Simulation summary

* ordered Ga0.5Al1.5O3 in R3: LDA mean electron mass 0.40 m_e
* RbNaH2O2 in Pm, (001) in-plane biaxial strain of +3%, no out-of-plane cell relaxation: PBE (remark: doubtful) longest distance from Rb to its first shell of neighbours 3.679 Å
* Cu4ICl3 in P-43m, -2% biaxial strain in the (111) plane: r2SCAN hole mass (harmonic mean over directions) 0.839 m_e, energy relative to the unstrained cell 3.956 meV/atom, mean in-plane stress, positive in tension -1.337 GPa
* calcite-type VBO3: PBEsol volume 8.8 Å³/atom; vs experiment: volume = 8.64 Å³/atom (diffraction)